[Boltzmann equation in the hybrid HSE06] Sc2GeTe4 (C2/m), temperature: 300: mean lattice thermal conductivity at 300 K by the Boltzmann equation in HSE06 = 1.07 W/(m K), lattice thermal conductivity in HSE06 at 300 K in the worst direction = 0.77 W/(m K), ratio of the lattice thermal conductivity in HSE06 at 300 K in the best direction to that in the worst = 1.88, mean width of the phonons, as a share of their frequency, in HSE06 at 300 K = 6.2 %, share of the lattice thermal conductivity that is tunnelling between modes at 300 K by the Boltzmann equation in HSE06 = 18.77 %
[r2SCAN, at 300 K with vibrations] ilmenite-type MgGeO₃ (R-3, #148): volume at 300 K with vibrations by r2SCAN = 9.82 Å³ per atom; vs experimental value: volume 9.67 Å³/atom (diffraction)
[DFT (r2SCAN)] Sc5TeSe5 (C2/m): bulk modulus = 69 GPa
[DFT (r2SCAN)] GdNiC2 (Amm2): volume = 12.4 Å³ per atom
[r2SCAN+rVV10] ZrSeS (P3m1, #156): lattice thermal conductivity in r2SCAN with dispersion forces at 300 K in the best direction = 12.6 W/(m K)
[DFT (r2SCAN)] GaV₅C₂ (Immm, #71): density = 6.39 g/cm³, energy above competing phases = 43 meV/atom, cohesive energy = 5.64 eV/atom, states at Fermi level = 0.39 per eV per atom
[an index that was given by hand] Ga₂Ni₂₁B₆ (Fm-3m, #225), gap: HSE06 (remark: with an index that was given by hand): mask's difference in best focus between two pitches = 14.2 nm, thickness for an optical density of 3 at 193 nm = 57 nm, contrast of the mask's dense lines = 92.6 %, film's refractive index n at 193 nm = 0.94, film's extinction coefficient k at 193 nm = 2.00
[r2SCAN+rVV10] Co4Ni3 (P63/m): width of the hyperbolic range of photon energy = 0.00 eV, chroma C* = 1, lightness L* = 86, redness a* = 1, yellowness b* = 0.0, least plasma energy over polarisations = 6.24 eV
[r2SCAN's bands fitted to HSE06's (with spin-orbit coupling)] ZnMg₄Se₅ (R3m, #160): band gap of the bands used, in HSE06 with spin-orbit coupling = 2.93 eV
[DFT (r2SCAN)] Nb₃TiN₄(100) slab (Pm-3m, #221): surface energy = 1.24 J/m²
[DFT (r2SCAN)] Ti₅La₄Te₃O₂₄(010) slab (P1, #1): surface energy = 0.82 J/m²
[r2SCAN+U] MnCd₆O₈ (Fm-3m, #225): magnetic moment = 0.00 μB per atom
[at 0 K, r2SCAN+rVV10] Nd₂PbSi₂Se₈ (Cc, #9): largest clamped Pockels coefficient r = 3.36 pm/V, clamped n³r in the best direction = 63.9 pm/V, largest clamped n³r over the permittivity along the field = 4.26 pm/V
[DFT (r2SCAN)] Cd₂Pt₃ (P4/m, #83): magnetic moment = 0.00 μB per atom
[DFT (r2SCAN)] MgCdZn2O4 (Pmn21), (110) surface: surface energy = 1.08 J/m²
[DFT (r2SCAN)] Y4Si3Se (I4/mmm): formation energy = -1.03 eV per atom
[Boltzmann equation in PET-OMat, on a structure that the potential relaxed and DFT didn't] CrCuTeO₆ (P4₂nm, #102), temperature: 300: mean width of the phonons, as a share of their frequency, at 300 K by the Boltzmann equation in a learned potential = 1.06 %, share of the lattice thermal conductivity that is tunnelling between modes at 300 K by the Boltzmann equation in a learned potential = 1.54 %, share of the heat-carrying phonons' scattering that is by four-phonon collisions at 300 K by the Boltzmann equation in a learned potential = 5.7 %, free path beyond which half of the heat is carried at 300 K by the Boltzmann equation in a learned potential = 53.8 nm
[r2SCAN+rVV10] CdCu₂PbTe₃Se (Cm, #8): bulk modulus = 51 GPa
[r2SCAN for the defects, against the other code's G0W0 band edges] AlSb (F-43m, #216): p-type doping limit above G0W0's valence-band top = -0.11 eV, n-type doping limit below G0W0's conduction-band bottom = -0.26 eV
[Boltzmann equation in r2SCAN] CuErO₂ (R-3m, #166): share of the lattice thermal conductivity that is tunnelling between modes at 300 K by the Boltzmann equation in r2SCAN = 0.49 %, ratio of the best direction's lattice thermal conductivity to the worst's at 300 K by the Boltzmann equation in r2SCAN = 1.10, lattice thermal conductivity in its worst direction at 300 K by the Boltzmann equation in r2SCAN = 19.17 W/(m K), mean width of the phonons, as a share of their frequency, at 300 K by the Boltzmann equation in r2SCAN = 1.55 %, mean lattice thermal conductivity in r2SCAN at 300 K = 19.8 W/(m K)
[r2SCAN+U] calcium-ferrite-type Co₂CaO₄(100) slab, no spin: surface energy = 1.58 J/m²
[DFT (r2SCAN)] MnPd3Ge2 (Pnma), (110) surface: surface energy = 1.23 J/m²
[DFT (r2SCAN)] PbZr2O2 (I4/mmm) (remark: the magnetic order is undecided): magnetic moment = 0.00 μB per atom
[HSEsol] AgYO₂ (P6₃/mmc, #194): magnetic moment = 0.00 μB per atom